Calculated properties

Q: What does SevenNet-0 (machine-learned potential) give for SnAlLiSe4 (space group Imma)?
A: The Debye temperature from elastic constants is 213.8 K.

Q: What does DFT-PBEsol give for Ge substituting for P in Sr2CuP2O8 (space group C2/m) (1 in 4) (remark: not the ground state)?
A: The net magnetic moment of the simulation cell (spin only) is 1 μ_B and the maximum local spin moment is 0.307 μ_B.

Q: What does DFT-PBEsol give for the (100) surface of ZnAuMg2Ba (space group I4mm) (9.0 Å thick film)?
A: The average DOS within approximately ±0.2 eV of the Fermi level is 0.612 states/eV per atom.

Task: estimate the r2SCAN+SOC result for the (11-20) surface of CuBaSi (space group P-6m2) (6.2 Å thick film).
Answer: E_vac − EF 2.68 eV

Q: What does DFT (LDA) give for α-AuTi?
A: The average DOS within approximately ±0.4 eV of the Fermi level is 0.615 states/eV per atom.

Task: estimate the DFT-PBEsol result for the neutral H interstitial in Cu3Ni (space group I4/mmm) (32 atoms per supercell).
Answer: average DOS within approximately ±0.4 eV of the Fermi level 0.547 states/eV per atom

Q: What does hybrid DFT (HSE06) give for ZrRh6Ge4 (space group P-6m2)?
A: The C33 is 300.8 GPa, the C44 is 100.5 GPa and the isotropic Poisson ratio (VRH) is 0.327.

Q: What does DFT (r2SCAN) give for the (100) surface of Ba2Sr2P2O (space group I4/mmm) (7.2 Å film)?
A: The ⟨dNN⟩ is 2.763 Å, the film thickness (nucleus to nucleus) is 5.282 Å and the shortest interatomic distance d_min is 2.427 Å.

Task: estimate the DFT (LDA) result for Ge incorporated on the O sublattice (site 1 of 4) in Ga4CaO7 (space group C2/c) (1 out of 14) (remark: doubtful: it includes the strain energy of another functional's geometry).
Answer: energy of substitution 7.20 eV

Task: estimate the HISS result for F incorporated on the O sublattice (site 2 of 3) in huntite-type Al3EuB4O12 (1 out of 24).
Answer: net magnetic moment of the simulation cell (spin only) 13 μ_B

Task: estimate the DFT (r2SCAN) result for Ga3Ni3Zr2Hf (space group Amm2).
Answer: average DOS within approximately ±0.4 eV of the Fermi level 0.405 states/eV per atom and excess enthalpy over a mechanical mixture of P-62m HfNiGa and P-62m ZrNiGa 0.565 meV per atom

Q: What does DFT (r2SCAN) give for the (010) surface of Co6TaTi5 (space group Cmmm) (12.5 Å thick film) (remark: doubtful)?
A: The magnetic moment is 0.32 Bohr magnetons per atom.

Task: estimate the WC result for the (110) surface of La2MgCa (space group P4/mmm) (5.7 Å thick film).
Answer: calculated band gap Eg 0.00 eV

Q: What does DFT (r2SCAN) give for the (100) surface of SnNbTa (space group I4mm) (3.5 Å thick film)?
A: The calculated band gap Eg is 0.00 eV.

Task: estimate the HISS result for Cd5SSe2Te2 (space group Cm).
Answer: CBM effective mass 0.13 m_0

Experimentally, bulk AlPt (P213) has a band gap of 0 eV (a metal, no gap).
Task: estimate the r2SCAN+rVV10 result for the (001) surface of B20 AlPt (9.7 Å thick film).
Answer: calculated band gap Eg 0.00 eV

Task: estimate the r2SCAN+SOC result for the (001) surface of La3Pt2Si4 (space group C2/m) (8.3 Å film).
Answer: calculated band gap Eg 0.00 eV

Q: What does MACE-MPA-0 (machine-learned potential) give for Zr3N (space group R-3c)?
A: The compression modulus is 135 GPa.

Q: What does DFT (r2SCAN) give for the (001) surface of Mo6Nb5Ti (space group Immm) (6.8 Å thick film)?
A: The E_vac − EF is 4.67 eV.

Q: What does hybrid DFT (HSE06) give for a neutral vacancy on the O sublattice (next to 1 Al, 2 Ga and 1 Mg) in Al2Ga2ZnMgO8 (space group Imm2) (28 atoms per supercell)?
A: The mean radial shift ⟨Δr⟩ of the defect's first neighbours (negative if inward) is -0.054 Å and the largest host-atom relaxation distance is 0.123 Å.

Task: estimate the optB88-vdW result for ScPd5Ge2 (space group Immm).
Answer: average DOS within approximately ±0.4 eV of the Fermi level 0.463 states/eV per atom

Q: What does DFT (r2SCAN) give for P incorporated on the Se sublattice (site 3 of 3) in Sb2Se3 (space group P21/m) (1 out of 24) (remark: doubtful: the cells may differ in a second way, such as a distortion that only some of them made, so their differences needn't come from the stated change)?
A: The energy of substitution is 1.16 eV.

Task: estimate the MACE-MPA-0 (machine-learned potential) result for the (010) surface of LaSb2 (space group P21/c) (14.5 Å thick film).
Answer: surface formation energy 0.51 J/m²

Q: What does LDA+SOC give for the (11-20) surface of HgBeS2 (space group R3m) (9.3 Å thick film)?
A: The electron affinity is 4.56 eV.

Q: What does PET-OMat-S (machine-learned potential) give for Mn6PtFe (space group P-6m2)?
A: The compression modulus is 89 GPa.

Task: estimate the optB86b-vdW result for Hf incorporated on the Zr sublattice (site 5 of 7) in TaZr7C4N4 (space group Pm) (14.3% Hf-doped).
Answer: average DOS within approximately ±0.4 eV of the Fermi level 0.316 states/eV per atom

Task: estimate the PET-MAD-S 1.6 (machine-learned potential) result for GaIn6N7 (space group I-4m2).
Answer: formation energy -0.17 eV atom⁻¹

Task: estimate the hybrid DFT (HSE06) result for a (010) slab of La2OS2 (approximately 8 Å thick, indexed in the ordered unit cell, with Te on the outermost S sites).
Answer: ionization energy 4.73 eV

Q: What does r2SCAN+rVV10 give for Bi incorporated on the Cd sublattice in wurtz-stannite CdAg2GeS4 (1 out of 4)?
A: The net magnetic moment of the simulation cell (spin only) is 1 μ_B and the maximum local spin moment is 0.308 μ_B.

Q: What does MACE-MPA-0 (machine-learned potential) give for Mg2NiPdO6 (space group R3)?
A: The mean atomic volume is 10.3 Å^3/atom.

Q: What does r2SCAN+SOC give for the (001) surface of Ga5Zn2Ag4 (space group C2/m) (12.6 Å thick film)?
A: The calculated band gap Eg is 0.00 eV.

Task: estimate the DFT (r2SCAN) result for PtCo2 (space group I4/mmm).
Answer: average DOS within approximately ±0.4 eV of the Fermi level 0.866 states/eV per atom, spin polarisation near the Fermi level -64.18 % and maximum local spin moment 1.950 μ_B